When rhombohedral TlHF2 (space group R-3m) ([0001] axis strained uniaxially by +0.5%) is calculated with DFT (PBEsol) (remark: without LO-TO splitting), the highest-frequency Γ mode without LO–TO splitting is 1446 cm-1.
When Ti2SiMoC4 (space group P3m1) is calculated with r2SCAN+SOC, the density of states within about 0.2 eV of the Fermi energy is 0.265 states/eV per atom.
When SrBiAsO6 (space group P312) (-2.4% biaxial strain in the (0001) plane) is calculated with PET-OMAD-S (machine-learned potential), the mean atomic volume is 14.0 Å³ per atom.
We ran optB86b-vdW on tetragonal TaCo2Si3 (space group P-4m2) and found that its density of states within about 0.2 eV of the Fermi energy is 0.415 states/eV per atom.
When tetragonal Zn2Ni3Mo (space group P4/mmm) is calculated with DFT (PBEsol), the density of states within about 0.2 eV of the Fermi energy is 0.604 states/eV per atom, the Voigt–Reuss–Hill shear modulus is 87.89 GPa, the VRH Young's modulus is 229.4 GPa, the elastic tensor component C11 is 327.9 GPa, the elastic tensor component C12 is 112.1 GPa and the elastic tensor component C13 is 164.2 GPa.
When tetragonal AlIn2La (space group P4/mmm) is calculated with DFT (r2SCAN) (remark: without LO-TO splitting), the highest-frequency Γ mode without LO–TO splitting is 199 cm-1.
When tetragonal Nb3Ta4 (space group I4/mmm) is calculated with DFT (PBEsol), the frequency of the lowest Γ-point optical mode (negative values denote imaginary frequencies) is 44.12 cm-1.
When MgGa2Se2Te2 (space group C2) (-1% biaxial strain in the (100) plane) is calculated with DFT (PBEsol), the static dielectric constant κ is 11.2.
When ZnCd3Te4 (space group P3m1) is calculated with hybrid DFT (HSE06), the computed band gap is 1.56 eV.
We ran DFT (PBEsol) on rhombohedral AlTi3Zr2 (space group R-3m) and found that its incompressibility is 110 GPa.
We ran r2SCAN+SOC on rhombohedral PtNb4 (space group R-3m) and found that its density of states within about 0.2 eV of the Fermi energy is 0.997 states/eV per atom.
We ran B3LYP on B1 PbSe ([111] axis strained uniaxially by -3.6%) and found that its mean atomic volume is 30.8 Å³ per atom. As measured, unstrained PbSe (Fm-3m) has a volume of 28.71 Å³/atom (diffraction).
We ran DFT (r2SCAN) on tetragonal Pt4W (space group I4/m) and found that its density of states within about 0.4 eV of the Fermi energy is 0.778 states/eV per atom and its highest phonon frequency at q = 0 for the cell used in the calculation is 175.7 cm-1.
We ran hybrid DFT (HSE06) on tetragonal PtNiRh4La2B2 (space group I4/mmm) and found that its mean atomic volume is 15.2 Å³ per atom.
We ran r2SCAN+D4 on monoclinic AlIn4Sb3P2 (space group Cm) ((001) biaxial strain, ε∥ = +1%, ε⊥ = 0) and found that its computed direct band gap is 0.397 eV.
We ran SevenNet-0 (machine-learned potential) on trigonal Cs3Br2I (space group P-3m1) and found that its incompressibility is 11 GPa.
When orthorhombic Ti4MgCaO8 (space group Amm2) is calculated with DFT (LDA), the density of states within about 0.4 eV of the Fermi energy is 0.431 states/eV per atom.
When monoclinic AuPS2 (space group Pm) (biaxially strained by +2% in the (100) plane) is calculated with r2SCAN+D3(BJ), the computed direct band gap is 0.903 eV.
We ran HSE03 on Sc6Al2O (space group Fm-3m) and found that its mean atomic volume is 19.2 Å³ per atom.
When rhombohedral AlInPSb (space group R3m) is calculated with hybrid DFT (HSE06), the computed band gap is 0.34 eV.
We ran hybrid DFT (HSE06) on tetragonal NiIrZrSi2 (space group I-4m2) and found that its computed band gap is 0.00 eV.
When AsSeCl (space group C2/m) is calculated with rVV10, the formation enthalpy is -0.47 eV per atom.
When rhombohedral V2WC2 (space group R-3m) is calculated with optB86b-vdW, the density of states within about 0.2 eV of the Fermi energy is 0.732 states/eV per atom.
When tetragonal RuNi2Co (space group I4/mmm) is calculated with hybrid DFT (HSE06), the formation enthalpy is 0.53 eV per atom.